DFT results

PbSiCSn (P3m1, No. 156), pressurized to 4.5 GPa; rev-vdW-DF2; cell parameter a: 3.292 angstrom; cell length c: 25.64 angstrom; mass density: 7.577 g/cm3; average nearest-neighbor distance: 2.297 angstrom; shortest Sn–neighbor distance in the first coordination shell: 2.110 angstrom; longest Sn bond length in the first coordination shell: 3.522 angstrom
Mn9PtNi2 (P4/mmm, No. 123); DFT (LDA) (remark: not the ground state; doubtful); magnetic moment per atom: 0.20 μB/atom
Zn3S2Se (I-4m2, No. 119), -1.5% (001) biaxial strain, out-of-plane dimension fixed; HSE06@PBE; theoretical Eg: 2.97 eV
cubic perovskite lead metagermanate; PET-OMAD-S (machine-learned potential); softest optical mode frequency at q = 0 (negative if unstable): 16.20 cm⁻¹
delafossite copper indium oxide (R-3m, No. 166); DFT-r2SCAN; softest optical mode frequency at q = 0 (negative if unstable): 127.4 cm⁻¹
In3NPAs (P3m1, No. 156); DFT-PBE; volume: 23.6 Å3/atom
Pb3Ge7 (R3m, No. 160), lattice fixed to that of Sn3Ge7; rev-vdW-DF2; density of states within about 0.2 eV of the Fermi energy: 0.147 states/eV per atom
Ga3PSb2 (C222, No. 21); DFT (LDA); volume: 24.8 Å3/atom
Pd3Bi2AlBr2 (I-4m2, No. 119), lattice fixed to that of Pd3Bi2AlI2; PBE+D3(BJ); density of states within about 0.2 eV of the Fermi energy: 0.347 states/eV per atom
RuO2 (P42/mnm), at 9 GPa; LAK; volume: 10.5 Å3/atom; vs experiment: RuO2 (P42/mnm) at ambient pressure: volume 10.45 Å³/atom (diffraction)
CdZrO2Se (P4/mmm); PET-OMat-S (machine-learned potential); volume: 18.8 Å3/atom
CsAu3Se2 (P-3m1, No. 164); GW (G0W0@LDA); theoretical Eg: 3.08 eV
SrGe6N8 (Imm2, No. 44); MACE-MPA-0 (machine-learned potential) (remark: without LO-TO splitting); ω_max(Γ): 771 cm⁻¹
V3ReS4Se4 (P-6m2); DFT-PBE; density of states within about 0.4 eV of the Fermi energy: 0.534 states/eV per atom; spin polarisation in the vicinity of the Fermi level: -10.96 %; largest local spin magnetic moment μ_spin: 1.064 Bohr magnetons
AlB4N3As2 (Cm, No. 8); rev-vdW-DF2; theoretical minimum direct band gap: 1.254 eV
ordered Ga0.25Al0.75As (Amm2, No. 38), +2.4% (100) biaxial strain, out-of-plane dimension fixed; PET-MAD-S 1.6 (machine-learned potential); energy relative to the unstrained structure: 13.04 meV atom⁻¹; average in-plane normal stress (+ tensile, − compressive): 3.626 GPa
Fe2TiO5 (Cmcm), +3% biaxial strain in the (100) plane; DFT-PBEsol; volume: 11.6 Å3/atom; vs experiment: unstrained Fe2TiO5 (Cmcm): volume 11.32 Å³/atom (diffraction)
IrIn (Pm-3m, No. 221), biaxially strained by +2% in the (001) plane; PET-OMat-S (machine-learned potential); softest optical mode frequency at q = 0 (negative if unstable): 143.5 cm⁻¹
Hf2Zr2TiN5 (Immm, No. 71); DFT-PBEsol; volume: 11.2 Å3/atom
CdZn2O3 (Cm, No. 8), uniaxial strain ε = -1.5% along [100]; HSE06@PBE; theoretical minimum direct band gap: 1.792 eV
Au4Ag (C2/m, No. 12); PET-OMAD-S (machine-learned potential); volume: 16.9 Å3/atom
AgInSn (Cm, No. 8), biaxially strained by +2% in the (010) plane; PET-MAD-S 1.6 (machine-learned potential) (remark: doubtful); energy relative to the unstrained structure: 3.157 meV atom⁻¹; average in-plane normal stress (+ tensile, − compressive): 0.990 GPa
SnCuO2 (P4mm, No. 99); DFT (LDA); density of states within about 0.2 eV of the Fermi energy: 0.417 states/eV per atom; Fermi velocity averaged over the Fermi surface: 3.390 10⁵ m/s
Cs2NbF6 (P-3m1, No. 164); DFT-PBEsol; density of states within about 0.2 eV of the Fermi energy: 1.138 states/eV per atom
RhAl3 (Pm-3m); PET-OMat-S (machine-learned potential); Hill-averaged shear modulus GH: 50.48 GPa; VRH Young's modulus: 135.1 GPa; elastic tensor component C11: 207.7 GPa; elastic tensor component C12: 104.5 GPa; elastic tensor component C44: 49.77 GPa; νH: 0.338
CaPbTe2 (P4/mmm, No. 123); DFT-PBE (remark: doubtful); direction-averaged optical dielectric constant: 15.47
bcc tantalum; RPBE; volume: 18.6 Å3/atom; vs experiment: volume 18.06 Å³/atom (diffraction)
ordered Co2Ge0.5Si0.5 (P-6m2, No. 187); DFT-PBEsol (remark: doubtful: it includes the strain energy of another functional's geometry); formation energy: -0.28 eV atom⁻¹
MnFeNi2 (Pmmm, No. 47), biaxially strained by +1% in the (001) plane; DFT-PBEsol; volume: 11.1 Å3/atom
cobalt monoboride (Cmcm, No. 63), uniaxial strain ε = +2.4% along [100]; PET-OMat-S (machine-learned potential); energy relative to the unstrained structure: 3.291 meV atom⁻¹; uniaxial normal stress (compression negative): 5.746 GPa
ordered Mg0.5Zn0.5Se (Cm, No. 8), biaxially strained by +1.6% in the (100) plane; LAK; harmonic average of the effective mass of holes over crystal directions: 0.561 mₑ
rock-salt InN (Fm-3m); DFT-r2SCAN; Hill-averaged shear modulus GH: 110.0 GPa; VRH Young's modulus: 275.8 GPa; energy relative to wurtzite: 168.9 meV atom⁻¹; νH: 0.253; aggregate compressional wave velocity VP: 6.266 km s⁻¹